{"formula": "Sr3Cu2S2F4", "sg": "I4/mmm", "xc": "the Bethe-Salpeter equation (on r²SCAN's bands)", "binding energy of the lowest singlet exciton by the Bethe-Salpeter equation [eV]": 0.426, "height of the first bright exciton above the lowest singlet [meV]": 0.000, "total oscillator strength of the first bright exciton [per nm³]": 0.68, "height of the lowest singlet exciton above the lowest triplet [meV]": 45.1}
{"formula": "Li6V9O8(PO4)4", "sg": "P-3m1", "xc": "r²SCAN+U", "formation energy [eV/atom]": -2.42}
{"formula": "ZrSe", "sg": "P6_3/mmc", "xc": "r²SCAN+rVV10", "magnetic moment [μB/atom]": 0.00}
{"formula": "LuSbTe", "sg": "P4/nmm", "xc": "PBEsol", "phonon-limited resistivity at 300 K along the best direction [μΩ cm]": 14.36, "ratio of the highest to the lowest resistivity by direction": 10.11, "resistivity at 300 K of a square wire 8 nm wide [μΩ cm]": 46.9}
{"formula": "Ca2MgCd3", "sg": "P63/mmc", "xc": "r2SCAN", "formation energy [eV/atom]": -0.33}
{"formula": "SrAl2Te4", "sg": "I422", "case": "carriers: electrons", "xc": "derived from a calculation of masses (PBEsol's bands fitted to HSE06's, without spin-orbit coupling)", "limited density-of-states mass of the electrons in HSE06 [mₑ]": 0.29}
{"formula": "LaPtAu", "sg": "Pnma", "xc": "PBEsol", "density [g/cm³]": 13.51, "states at Fermi level [per eV per atom]": 0.40}
{"formula": "MgAuGa", "sg": "P-62m", "xc": "r2SCAN", "volume [Å³/atom]": 17.7, "observed": "volume = 17.62 Å³/atom (296 K, diffraction)"}
{"formula": "YAg", "sg": "Pm-3m", "xc": "r2SCAN", "magnetic moment [μB/atom]": 0.00}
{"formula": "stannous chlorofluoride (SnClF)", "sg": "P4/nmm", "xc": "an independent-particle absorption spectrum (r²SCAN+rVV10, shifted to HSE06's gap)", "birefringence at 589 nm": 0.225, "refractive index at 589 nm": 2.30, "calculated height of the onset of absorption above the band gap [eV]": 1.00}
{"formula": "AgTaO3", "sg": "Cc", "xc": "r²SCAN, of the electrons alone, at long wavelengths", "refractive index": 2.294, "birefringence": 0.237}
{"formula": "TcAlSi", "sg": "I4mm", "xc": "r2SCAN", "volume [Å³/atom]": 13.3}
{"formula": "Sr3SnS4", "sg": "Pm-3m", "xc": "r2SCAN", "volume [Å³/atom]": 26.9}
{"formula": "zircon-type NbBO4", "xc": "r²SCAN+D4", "lowest optical vibration [cm⁻¹]": 147, "highest vibration at Γ, with the longitudinal shift [cm⁻¹]": 1149, "total width of the hyperbolic ranges [cm⁻¹]": 420, "lowest polar vibration [cm⁻¹]": 313}
{"formula": "YZrNi2H6", "sg": "Amm2", "xc": "r2SCAN", "magnetic moment [μB/atom]": 0.00}
{"formula": "TiPN3", "sg": "Amm2", "case": "temperature: 300", "xc": "Boltzmann equation in PET-MAD, on a structure that the potential relaxed and DFT didn't", "mean lattice thermal conductivity at 300 K by the Boltzmann equation in a learned potential [W/(m K)]": 23.53, "lattice thermal conductivity in its best direction at 300 K by the Boltzmann equation in a learned potential [W/(m K)]": 33.52, "lattice thermal conductivity in its worst direction at 300 K by the Boltzmann equation in a learned potential [W/(m K)]": 13.45, "ratio of the best direction's lattice thermal conductivity to the worst's at 300 K by the Boltzmann equation in a learned potential": 2.49, "mean lattice thermal conductivity with one isotope of each element at 300 K by the Boltzmann equation in a learned potential [W/(m K)]": 23.72, "mean width of the phonons, as a share of their frequency, at 300 K by the Boltzmann equation in a learned potential [%]": 1.3}
{"formula": "RbInAl2Te5", "sg": "Cm", "xc": "r²SCAN+rVV10", "calculated least direct gap [eV]": 1.08}
{"formula": "RhSbSe", "sg": "P213", "case": "carriers: electrons", "xc": "a calculation of masses (PBEsol's bands fitted to HSE06's, with spin-orbit coupling)", "least vertical distance from the electrons' band to the next, near its edge, in HSE06 [eV]": 0.00}
{"formula": "SrSiP2", "sg": "I-42d", "xc": "PBE", "density [g/cm³]": 3.17, "energy above competing phases [meV/atom]": 1, "cohesive energy [eV/atom]": 3.99}
{"formula": "Na2FeAgAs2", "sg": "P-4m2", "xc": "r2SCAN", "density [g/cm³]": 4.87, "energy above competing phases [meV/atom]": 46, "cohesive energy [eV/atom]": 2.90}
{"formula": "CaPbSn", "sg": "Cmcm", "xc": "PBEsol, quasi-harmonic to first order", "mean linear thermal expansion at 300 K by PBEsol [10⁻⁶/K]": 22.3, "mean Grüneisen parameter at 300 K by PBEsol": 1.86, "thermal pressure coefficient at 300 K by PBEsol [MPa/K]": 2.73}
{"formula": "PtRhO2", "sg": "R-3m", "xc": "r2SCAN", "density [g/cm³]": 11.54, "energy above competing phases [meV/atom]": 4, "cohesive energy [eV/atom]": 4.91, "states at Fermi level [per eV per atom]": 0.09}
{"formula": "PbMgSi2Se6", "sg": "Fdd2", "xc": "r²SCAN+rVV10", "volume [Å³/atom]": 27.0}
{"formula": "NaNbTeS", "sg": "R3m", "case": "temperature: 300", "xc": "r2SCAN", "lattice thermal conductivity in its best direction at 300 K by the Boltzmann equation in r2SCAN [W/(m K)]": 9.90, "lattice thermal conductivity in r2SCAN at 300 K in the worst direction [W/(m K)]": 2.51, "ratio of the lattice thermal conductivity in r2SCAN at 300 K in the best direction to that in the worst": 4.0, "mean lattice thermal conductivity with one isotope of each element at 300 K by the Boltzmann equation in r2SCAN [W/(m K)]": 7.67, "mean width of the phonons, as a share of their frequency, in r2SCAN at 300 K [%]": 1.1, "share of the lattice thermal conductivity that is tunnelling between modes at 300 K by the Boltzmann equation in r2SCAN [%]": 1}
{"formula": "PbGeTeO6", "sg": "P312", "xc": "r2SCAN", "density-of-states mass of the electrons [mₑ]": 0.44, "electron mass in the lightest direction [mₑ]": 0.42, "electron mass in the heaviest direction [mₑ]": 0.54, "electrons' distance to the next band at their edge [eV]": 2.89, "density-of-states mass of the holes [mₑ]": 1.15, "hole mass in the lightest direction [mₑ]": 0.45}
{"formula": "YB2C2", "sg": "P4/mbm", "xc": "r²SCAN+rVV10", "least plasma energy over polarisations [eV]": 5.22, "share of sunlight that a flat surface absorbs [%]": 48, "plasmonic quality −ε1/ε2 at 633 nm": 0.03, "reflectance at 633 nm [%]": 44, "transmittance of daylight through a film 10 nm thick [%]": 65, "contrast of the reflectance between polarisations at 633 nm [points]": 24}
{"formula": "HgPb2", "sg": "I4/mmm", "xc": "LDA", "magnetic moment [μB/atom]": 0.00}
{"formula": "Ni3Sb", "sg": "I4/mmm", "xc": "r2SCAN", "magnetic moment [μB/atom]": 0.01}
{"formula": "SrMg2Pd", "sg": "Cmcm", "xc": "r2SCAN", "width of the hyperbolic range of photon energy [eV]": 0.00, "chroma C*": 13, "lightness L*": 85, "redness a*": -1, "yellowness b*": 13, "least plasma energy over polarisations [eV]": 3.52}
{"formula": "Sc2PCl2", "sg": "P-3m1", "xc": "r2SCAN", "resistivity at 300 K [μΩ cm]": 27.1}
{"formula": "ThReZn", "sg": "Imma", "xc": "r²SCAN+rVV10", "volume [Å³/atom]": 19.3}
{"formula": "SnGeO3", "sg": "R-3", "xc": "r²SCAN+rVV10", "volume [Å³/atom]": 14.6}